Calculated properties

We ran SevenNet-l3i5 (machine-learned potential) on TiMoCo4 (F-43m) and found that its Hill shear modulus is 92.46 GPa, its Young's modulus (Voigt–Reuss–Hill average) is 246.9 GPa, its C11 is 339.8 GPa, its C12 is 204.1 GPa, its C44 is 113.8 GPa and its ν_VRH is 0.335.
When ThOs2B2 (Fddd) (+1% (010) biaxial strain) is calculated with r2SCAN, the density of states within about 0.2 eV of the Fermi energy is 0.279 states/eV per atom, the strain energy is 3.595 meV/atom and the average in-plane stress (tensile positive) is 3.761 GPa.
We ran PBE on Ga4AlAs5 (Cm) (+2% uniaxial deformation along [010]) and found that its volume per atom is 24.2 Å^3/atom.
We ran PW91 on rutile CrO2 (P4_2/mnm) (initial symmetry Pnnm) (remark: doubtful: it includes the strain energy of another functional's geometry) and found that its energy relative to the rutile phase is 0.02 meV/atom.
Experiment gives Fe3Ga (Fm-3m) an ordered moment of 1.7 μB (for Fe). We ran TPSS on D03 Fe3Ga (Fm-3m) (ferromagnetically ordered) and found that its density of states within about 0.4 eV of the Fermi energy is 0.913 states/eV per atom, its near-EF spin polarization is -35.42 % and its largest local magnetic moment (spin contribution) is 2.349 Bohr magnetons.
When HfNb2CN2 (P3m1) (+3% (0001) biaxial strain) is calculated with SevenNet-0 (machine-learned potential), the strain energy is 20.62 meV/atom and the average in-plane stress (tensile positive) is 9.709 GPa.
When Be2Ge (Fm-3m) (+2.25% biaxial strain in (110), no Poisson relaxation) is calculated with MACE-MPA-0 (machine-learned potential), the minimum optical phonon frequency ω_min at the Γ point (imaginary modes negative) is 249.1 1/cm.
When D03 Mn3Ga is calculated with vdW-DF-C09 (remark: not the ground state; doubtful: it includes the strain energy of another functional's geometry), the ΔEf is 0.04 eV/atom.
When IrRu (R-3m) (in the unit cell of IrCo) is calculated with PBEsol, the mean NN distance is 2.568 Å and the mean Ru-site bond distance (CN = 12) is 2.602 Å.
We ran PET-OMat-S (machine-learned potential) on Ru2CoNiAl4 (R-3m) (+3.6% uniaxial strain along [0001]) and found that its strain energy is 13.25 meV/atom and its applied uniaxial stress (σ > 0 for tension) is 8.852 GPa.
We ran MACE-MPA-0 (machine-learned potential) on KLaHfTiO6 (F-43m) and found that its volume per atom is 13.0 Å^3/atom.
When InGaO3 (R3c) ([1-100], [11-20] shear strain component = +1.8%) is calculated with PBEsol (remark: doubtful), the hole eff. mass (directional harmonic avg.) is 1.481 m₀.
When CdZnS2 (P-4m2) is calculated with r2SCAN, the volume per atom is 22.2 Å^3/atom.
We ran MACE-MPA-0+D3(BJ) (machine-learned potential) on Hf3TiSe8 (P-4m2) and found that its volume per atom is 22.3 Å^3/atom.
We ran mBJ on Sn3SiO8 (R-3) (under uniaxial strain of +3% in the [11-20] direction, other dimensions fixed) and found that its hole eff. mass (directional harmonic avg.) is 2.362 m₀.
When IrNi3Si8 (Cmmm) is calculated with PBE, the density of states within about 0.4 eV of the Fermi energy is 0.260 states/eV per atom.
When FeSi-type RuSi (-1.5% uniaxial deformation along [111]) is calculated with vdW-DF-cx, the strain energy is 3.265 meV/atom and the applied uniaxial stress (σ > 0 for tension) is -5.357 GPa.
When Ir15Al4 (P4/mmm) is calculated with LAK, the density of states within about 0.4 eV of the Fermi energy is 0.872 states/eV per atom.
We ran SevenNet-0 (machine-learned potential) on RuCoNiGe6 (P3m1) and found that its minimum optical phonon frequency ω_min at the Γ point (imaginary modes negative) is 36.63 1/cm.
We ran LDA on ZrSnSe4 (P2/m) and found that its volume per atom is 24.4 Å^3/atom.
When Li2NbBiO6 (R3) is calculated with PBE, the electron effective mass is 0.66 m₀.
When BaV4Ag3O12 (Im-3) is calculated with PBE+U, the net magnetic moment μ is 0.05 μ_B/atom.
When Pb4AsTe2Br (P1) (ordered variant in P1) is calculated with PET-OMAD-S (machine-learned potential), the bulk modulus K is 37 GPa.
When InGaAl4N6 (Cm) is calculated with PBEsol (remark: doubtful: it includes the strain energy of another functional's geometry), the ΔEf is -1.19 eV/atom.